First-principles data

## V$_2$Fe$_4$CdO$_{12}$ (P6$_3$/mmc, #194)
r2SCAN+U results
largest atomic moment: 3.79 μB
magnetisation: 0.00 T
lead of parallel spins over the best other order: -228 meV per magnetic atom

## MnB (I41/amd)
r2SCAN results
density: 6.50 g/cm³
energy above competing phases: 12 meV/atom
cohesive energy: 5.17 eV/atom
states at Fermi level: 0.29 per eV per atom
expt.: MnB (Pnma): density = 6.2 g/cm³ (288 K)

## Fe$_2$BaO$_4$ (R$\bar{3}$m, #166)
HSE06 results
calculated band gap: 3.27 eV

## Ni2Co2SeS7 (Pm)
r2SCAN results
net magnetic moment: 0.50 μB per atom

## orthorhombic InS
r2SCAN+rVV10 results
volume: 23.7 Å³ per atom
expt.: volume = 23.29 Å³/atom (diffraction)

## RuTiO$_4$ (P$\bar{4}$2$_1$m, #113)
r2SCAN results
calculated least direct gap: 0.40 eV

## B$_4$AsP$_3$ (P$\bar{4}$3m, #215)
the RPA on formation and cohesion (on r2SCAN's orbitals) results
formation energy by the RPA: -0.41 eV per atom
cohesive energy by the RPA: 4.81 eV per atom

## Mg$_2$ScSi$_2$ (P6$_3$/mmc, #194)
r2SCAN results
formation energy: -0.31 eV per atom

## Mn$_4$SiO$_{10}$ (P$\bar{4}$2$_1$m, #113)
r2SCAN results
bulk modulus: 265 GPa

## SnHfCoO$_6$ (P2$_1$2$_1$2, #18)
r2SCAN+U+rVV10 results
formation energy: -2.19 eV per atom

## β-Mg$_3$As$_2$
r2SCAN results
net magnetic moment: 0.00 μB per atom

## ZrAu$_2$PtO$_5$ (Pm, #6)
r2SCAN results
density: 10.59 g/cm³
energy above competing phases: 90 meV/atom
cohesive energy: 4.99 eV/atom

## Pd$_2$O$_5$S (P222, #16)
r2SCAN+rVV10 results
net magnetic moment: 0.00 μB per atom

## Al7C (P21/c)
r2SCAN results
net magnetic moment: 0.00 μB per atom

## Zr3O2 (P3121)
r2SCAN results
net magnetic moment: 0.00 μB per atom

## K$_2$SiC$_{23}$NPF$_{12}$ (Pm, #6)
r2SCAN+rVV10 results
formation energy: -1.25 eV per atom

## BaMg3Cd2Bi4 (P-3m1)
r2SCAN results
net magnetic moment: 0.00 μB per atom

## Cu3FeRh4O9 (P1)
r2SCAN+U results
calculated band gap: 1.06 eV

## PbHfF8 (I-4m2)
r2SCAN results
volume: 12.5 Å³ per atom

## BeZn$_2$Se$_3$ (Cmc2$_1$, #36)
r2SCAN+rVV10 results
density: 5.08 g/cm³
energy above competing phases: 10 meV/atom
cohesive energy: 3.41 eV/atom

## Fe$_3$Sc$_2$Si$_3$ (P4/nmm, #129)
r2SCAN results
volume: 14.9 Å³ per atom

## NbLi$_4$O$_5$ (P$\bar{1}$, #2), start: HSE06
DFT (HSE06) results
band gap of the HSE06 run from which G0W0 starts: 2.22 eV

## Co$_4$Fe$_3$B$_3$ (P6$_3$mc, #186), double counting: fixed, bands: r2scan, kelvin: 600
r2SCAN+DMFT at 600 K with a fixed double counting, paramagnetic results
paramagnet's gap by DMFT: 0.0 eV
paramagnet's largest lasting local moment along one axis by DMFT: 1.11 μB
largest instantaneous local moment along one axis by DMFT: 2.05 μB

## Zr$_2$Sc$_7$S$_{11}$ (P$\bar{1}$, #2), metal: Li, role: anode
r2SCAN results
mean voltage with Li down to 0.05 V: 0.32 V
capacity for Li down to 0.05 V: 694 mAh/g
change of volume with Li down to 0.05 V: 90 %

## GeIr2O5 (P-1)
r2SCAN results
density: 10.47 g/cm³
energy above competing phases: 87 meV/atom
cohesive energy: 5.17 eV/atom
states at Fermi level: 0.36 per eV per atom

## FeF$_3$(100) (Pmma, #51)
r2SCAN results
surface energy: 0.56 J/m²

## ZrHf$_7$O$_{16}$ (P1, #1)
PBE0 results
volume: 11.2 Å³ per atom

## AlO$_4$N (P6$_3$/m, #176), start: r²SCAN
G0W0 from r2SCAN results
least direct gap by G0W0 from r2SCAN: 7.98 eV
excess of the least direct gap over the band gap by G0W0 from r2SCAN: 0.29 eV

## CdScCeH$_7$ (C2/m, #12)
r2SCAN+rVV10 results
formation energy: -0.43 eV per atom

## Co$_2$B$_6$O$_{12}$F$_3$N (P3, #143)
r2SCAN+U+rVV10 results
energy above competing phases: 21 meV/atom

## ScPdTe$_3$ (Cm, #8)
r2SCAN+rVV10 results
formation energy: -0.88 eV per atom

## YBa$_3$N$_3$ (C2/m, #12)
r2SCAN results
formation energy: -0.90 eV per atom